{"compound": "Cr2SeTe", "space_group": "P4mm", "method": "MACE-MPA-0 (machine-learned potential)", "remark": "doubtful: it includes the strain energy of another functional's geometry", "formation energy [eV/atom]": -0.2}
{"compound": "YAlO3", "space_group": "P3m1", "measured": "YAlO3 (perovskite, Pnma): formation enthalpy -1813.4 kJ/mol, or -3.7589 eV/atom (298 K)", "method": "GGA-PBE", "formation energy [eV/atom]": -3.0}
{"compound": "LiBaP", "space_group": "P-62m", "method": "PBE+D3(BJ)", "formation energy [eV/atom]": -1.0}
{"compound": "Li3NbS4", "space_group": "P-43m", "method": "GGA-PBEsol", "formation energy [eV/atom]": -1.1}
{"compound": "Ba2Sn2Se3Te3", "space_group": "Cm", "method": "MACE-MPA-0 (machine-learned potential)", "remark": "doubtful: it relaxed to a cell whose proportions differ from the given one's by over 8%", "formation energy [eV/atom]": -0.8}
{"compound": "Au5PdSn6", "space_group": "P-3m1", "method": "r²SCAN", "formation energy [eV/atom]": -0.2}
{"compound": "Na2S", "space_group": "P63/mmc", "measured": "Na2S (Fm-3m): formation enthalpy -365 kJ/mol, or -1.26 eV/atom (298 K, thermochemical tables)", "method": "PBE+D4", "formation energy [eV/atom]": -1.0}
{"compound": "PbSiP2", "space_group": "R3m", "method": "r2SCAN+rVV10", "remark": "doubtful: it includes the strain energy of another functional's geometry", "formation energy [eV/atom]": 0.0}
{"compound": "Hf2Co2Sn", "space_group": "P4/mbm", "method": "GGA-PBE", "formation energy [eV/atom]": -0.4}
{"compound": "LaHfPt2", "space_group": "Amm2", "method": "LDA", "formation energy [eV/atom]": -1.0}
{"compound": "HfTiCN", "space_group": "R3m", "method": "r²SCAN", "remark": "doubtful: it includes the strain energy of another functional's geometry", "formation energy [eV/atom]": -1.6}
{"compound": "ZnCd3S4", "space_group": "Amm2", "system": "Ima2 order", "method": "PET-MAD-S 1.6 (machine-learned potential)", "formation energy [eV/atom]": -0.9}
{"compound": "ZrAgSiAs", "space_group": "P4/nmm", "method": "GGA-PBEsol", "formation energy [eV/atom]": -0.6}
{"compound": "V9Re4As", "space_group": "P63/mmc", "method": "GGA-PBE", "formation energy [eV/atom]": 0.0}
{"compound": "ErTiFe8Co3", "space_group": "Imm2", "method": "GGA-PBE", "formation energy [eV/atom]": -0.1}
{"compound": "PbO-type FeTe", "method": "LDA", "formation energy [eV/atom]": 0.0}
{"compound": "Mg2SiO4", "space_group": "P-3m1", "system": "C2/m symmetry prior to optimization", "measured": "Mg2SiO4 (olivine, Pnma): formation enthalpy -2170.4 kJ/mol (298.15 K)", "method": "GGA-PBEsol", "formation energy [eV/atom]": -2.7}
{"compound": "AsSbSeTe2", "space_group": "R3m", "method": "LDA", "formation energy [eV/atom]": -0.1}
{"compound": "Ba3In2O3Se3", "space_group": "Imm2", "method": "r²SCAN", "formation energy [eV/atom]": -1.8}
{"compound": "NaAgTe", "space_group": "P4/nmm", "method": "LDA", "formation energy [eV/atom]": -0.5}
{"compound": "Au6CTe", "space_group": "P-6m2", "method": "PET-OMat-S (machine-learned potential)", "formation energy [eV/atom]": 0.8}
{"compound": "Cd2SSe", "space_group": "Cm", "system": "Cm ordered phase, 44% dissimilar pairs", "method": "GGA-PBE", "formation energy [eV/atom]": -0.6}
{"compound": "TiTaCN", "space_group": "P3m1", "method": "PET-OMat-S (machine-learned potential)", "formation energy [eV/atom]": -0.8}
{"compound": "CoCu3Al3", "space_group": "Imm2", "method": "TPSS", "remark": "doubtful: it includes the strain energy of another functional's geometry", "formation energy [eV/atom]": -0.2}